Q: What does r2SCAN+U give for FeMo3O6 (space group R3)?
A: The mean atomic volume is 11.6 Å³ per atom.

Q: What does r2SCAN+rVV10 give for TeSO (space group P-1)?
A: The mean atomic volume is 22.1 Å³ per atom.

Q: What does r²SCAN give for AlMgCaNaSi4O12 (space group C2)?
A: The mean atomic volume is 10.5 Å³ per atom.

Task: estimate the r²SCAN result for NiP (space group Cmc2_1).
Answer: mean atomic volume 12.2 Å³ per atom
In the lab, NiP (Pbca) shows a volume of 12.72 Å³/atom (diffraction).

Task: estimate the r²SCAN result for ScLaSr2O5 (space group P2_1/c).
Answer: mean atomic volume 16.3 Å³ per atom

Task: estimate the r2SCAN+rVV10 result for SnPtO (space group R32).
Answer: mean atomic volume 17.9 Å³ per atom

Task: estimate the r²SCAN result for tetragonal W5Si3.
Answer: mean atomic volume 14.3 Å³ per atom

Task: estimate the r2SCAN+rVV10 result for InCuBi2O6 (space group P2_1/c).
Answer: mean atomic volume 12.6 Å³ per atom

Task: estimate the r2SCAN+rVV10 result for IrSn2O6 (space group Pnnm).
Answer: mean atomic volume 11.6 Å³ per atom

Task: estimate the r²SCAN result for YMoAlC (space group P-1).
Answer: mean atomic volume 16.3 Å³ per atom

Q: What does r2SCANh give for NdScB6H24 (space group Fm-3)?
A: The mean atomic volume is 10.1 Å³ per atom.

Task: estimate the r²SCAN result for Mg2Y2BaC3 (space group P-1).
Answer: mean atomic volume 23.1 Å³ per atom

Task: estimate the r²SCAN result for BaGeSb2 (space group I-42d).
Answer: mean atomic volume 34.9 Å³ per atom

Q: What does r²SCAN give for Sn2LaBaN3 (space group P1)?
A: The mean atomic volume is 25.2 Å³ per atom.

Q: What does r²SCAN give for Ni4Gd7Sb7 (space group R3)?
A: The mean atomic volume is 24.8 Å³ per atom.

Task: estimate the r²SCAN result for NdS2 (space group Pnma).
Answer: mean atomic volume 22.1 Å³ per atom
Experiment gives NdS2 (P4/nmm) a volume of 21.65 Å³/atom (diffraction).